{"compound": "orthorhombic PtPbS", "space_group": "Pca2_1", "method": "r²SCAN", "formation energy [eV atom⁻¹]": -0.46}
{"compound": "hexagonal Zr4B2SnGe", "space_group": "P-6m2", "method": "r²SCAN", "formation energy [eV atom⁻¹]": -0.67}
{"compound": "Mg2Cd3HgTe6", "space_group": "P3m1", "method": "GGA-PBEsol", "formation energy [eV atom⁻¹]": -0.49}
{"compound": "triclinic Ag4Zn2SnGeS8", "space_group": "P1", "method": "LDA", "remark": "doubtful: it includes the strain energy of another functional's geometry", "formation energy [eV atom⁻¹]": -0.42}
{"compound": "cubic Pb3SnO", "space_group": "Pm-3m", "method": "rMS-RPBEl", "formation energy [eV atom⁻¹]": -0.21}
{"compound": "monoclinic Cs3La3S3Te2Se", "space_group": "Cm", "method": "PBEsol+D3(BJ)", "formation energy [eV atom⁻¹]": -1.77}
{"compound": "rhombohedral HgSn4S5", "space_group": "R-3m", "method": "MACE-MPA-0 (machine-learned potential)", "formation energy [eV atom⁻¹]": -0.33}
{"compound": "hexagonal FrLuTe2", "space_group": "P6_3/mmc", "method": "optB86b-vdW", "remark": "doubtful: it includes the strain energy of another functional's geometry", "formation energy [eV atom⁻¹]": -1.32}
{"compound": "Te3Se5O18", "space_group": "R3", "method": "OFR2", "remark": "doubtful: it includes the strain energy of another functional's geometry", "formation energy [eV atom⁻¹]": -0.65}
{"compound": "Ti4S5Se3", "space_group": "Pm", "method": "r2SCAN+rVV10", "formation energy [eV atom⁻¹]": -1.49}
{"compound": "tetragonal ScTiAg", "space_group": "P4/nmm", "method": "GGA-PBEsol", "formation energy [eV atom⁻¹]": -0.10}
{"compound": "orthorhombic KLi2SbSe2S2", "space_group": "Fmm2", "method": "PET-OMat-S (machine-learned potential)", "formation energy [eV atom⁻¹]": -0.84}
{"compound": "rhombohedral Al4N2PAs", "space_group": "R3m", "method": "LDA", "remark": "doubtful: it includes the strain energy of another functional's geometry", "formation energy [eV atom⁻¹]": -0.81}
{"compound": "tetragonal K2CdSiS4", "space_group": "I-42m", "method": "HSE", "formation energy [eV atom⁻¹]": -1.08}
{"compound": "trigonal Al6N5As", "space_group": "P31m", "method": "SevenNet-0+D3(BJ) (machine-learned potential)", "formation energy [eV atom⁻¹]": -1.14}
{"compound": "rhombohedral Mg2BiSbO6", "space_group": "R-3", "method": "HSE", "formation energy [eV atom⁻¹]": -1.84}
{"compound": "rhombohedral Hf2CdC", "space_group": "R-3m", "method": "RPA@r2SCAN", "formation energy [eV atom⁻¹]": -0.60}
{"compound": "Ag2AsGaO4", "space_group": "P-3m1", "method": "WC", "remark": "doubtful: it includes the strain energy of another functional's geometry", "formation energy [eV atom⁻¹]": -0.88}
{"compound": "monoclinic Cu2Al2Se3S", "space_group": "C2", "method": "r²SCAN", "formation energy [eV atom⁻¹]": -0.81}
{"compound": "monoclinic Ba2CaSr3F6", "space_group": "C2/m", "method": "rev-vdW-DF2", "remark": "doubtful: it includes the strain energy of another functional's geometry", "formation energy [eV atom⁻¹]": -2.97}
{"compound": "tetragonal Nb3V3C5N", "space_group": "P4/mmm", "method": "GGA-PBEsol", "formation energy [eV atom⁻¹]": -0.60}
{"compound": "D0c Pt3Al", "method": "optPBE-vdW", "formation energy [eV atom⁻¹]": -0.69, "measured": "Pt3Al (P4/mbm): formation enthalpy -280 kJ/mol (quoted from the de Boer 1988 and Pretorius 1991 compilations)"}
{"compound": "trigonal Li3Te2", "space_group": "P-3m1", "method": "r²SCAN", "formation energy [eV atom⁻¹]": -0.90}
{"compound": "Sr4Ag3AuP2Sb2", "space_group": "Imm2", "method": "GGA-PBEsol", "formation energy [eV atom⁻¹]": -0.77}
{"compound": "trigonal Pb3GeSn2", "space_group": "P3m1", "method": "GAM", "formation energy [eV atom⁻¹]": 0.24}
{"compound": "tetragonal AgCuCdGeS4", "space_group": "I-4", "method": "vdW-DF2", "formation energy [eV atom⁻¹]": -0.52}
{"compound": "W2GaSi3", "space_group": "P4mm", "method": "GGA-PBEsol", "formation energy [eV atom⁻¹]": -0.31}
{"compound": "MgZrGa2", "space_group": "P4/mmm", "method": "HSE", "remark": "doubtful: it includes the strain energy of another functional's geometry", "formation energy [eV atom⁻¹]": -0.49}
{"compound": "triclinic Mg3HgZn2S2Se4", "space_group": "P1", "method": "GGA-PBEsol", "formation energy [eV atom⁻¹]": -0.89}
{"compound": "tetragonal Rb2N3I", "space_group": "P4/mbm", "method": "r²SCAN", "formation energy [eV atom⁻¹]": -0.77}
{"compound": "rhombohedral Cd2Au3Si", "space_group": "R-3m", "method": "HSE", "formation energy [eV atom⁻¹]": -0.03}
{"compound": "orthorhombic BeMn2O3", "space_group": "Imm2", "method": "GGA-PBEsol", "remark": "not the ground state", "formation energy [eV atom⁻¹]": -1.60}